Within optB88-vdW, monoclinic hafnium niobium selenide (HfNbSe₄) (space group #10) is found to have a density of states within about 0.4 eV of the Fermi level of 0.484 states/eV per atom.
triclinic tantalum vanadium selenide (TaVSe₅) (space group #2) was studied in DFT (LDA), where its density of states within about 0.4 eV of the Fermi level equals 0.581 states/eV per atom.
Experiment gives V2MgO4 (Fd-3m) an ordered moment of 0.47 μB (for V, the component along c, at a low temperature, by neutron diffraction, on a single crystal). spinel V₂MgO₄ (space group #227) (+3% biaxial strain parallel to (001)) was studied in DFT-r2SCAN (remark: not the ground state), where its density of states within about 0.4 eV of the Fermi level equals 0.376 states/eV per atom, its spin polarisation near the Fermi level equals 99.57 %, its largest spin moment on one atom equals 1.644 μB, its energy relative to the unstrained cell equals 1.211 meV/atom and its mean in-plane stress, positive in tension equals 1.798 GPa.
Within DFT-HSE06, tetragonal intermetallic Rh₃ZnGa₂ (space group #123) is found to have a density of states within about 0.4 eV of the Fermi level of 0.176 states/eV per atom.